First-principles data

* MnCo2Ni9 (P4/mmm, #123): DFT (r2SCAN) volume 10.8 Å³/atom
* K2ZrSe3 (Cmcm, #63): r2SCAN+rVV10 volume 31.8 Å³/atom
* MnSnO3 (Pnma): r2SCAN+U volume 11.5 Å³/atom [expt.: MnSnO3 (R-3): volume = 12.02 Å³/atom (diffraction)]
* Sr8Rh3TiO16 (I-42m, #121): DFT (r2SCAN) volume 13.7 Å³/atom
* K5LiGe2O7 (P2_1/c, #14): DFT (r2SCAN) volume 16.4 Å³/atom
* CaAu2Cl8 (C2/c, #15): r2SCAN+rVV10 volume 27.0 Å³/atom
* CsYPuBr6 (P-31c, #163): r2SCAN+U volume 44.0 Å³/atom
* Sc4SnC2S (P-6m2): DFT (r2SCAN) volume 16.8 Å³/atom
* Pb2PaBr8 (C2/m, #12): r2SCAN+rVV10 volume 35.4 Å³/atom
* Ti3Mn2In (P4/mmm, #123): DFT (r2SCAN) volume 15.0 Å³/atom
* TaCo3Ga2 (P-3m1, #164): DFT (r2SCAN) volume 12.5 Å³/atom
* Pd4Au3Zn (I4/mmm, #139): DFT (r2SCAN) volume 15.7 Å³/atom
* Sc3AgAl2 (P4/mmm): DFT (r2SCAN) volume 19.6 Å³/atom
* HfNb3Mn8 (Cm, #8): DFT (r2SCAN) volume 15.0 Å³/atom
* La2MnNi4Ge3 (P-4m2, #115): DFT (r2SCAN) volume 17.1 Å³/atom
* Hf6FeSe2 (P-62m, #189): DFT (r2SCAN) volume 18.6 Å³/atom